Crystal  Space group  Case  experiment  Functional  Result
KN3  P4/mmm  -  KN3 (I4/mcm): volume = 16.62 Å³/atom (diffraction)  SCAN  volume 17 Å3/atom
CaCdAsH  P63mc  under uniaxial strain of +1% in the [11-20] direction  -  r²SCAN  total (electronic + ionic) dielectric constant 16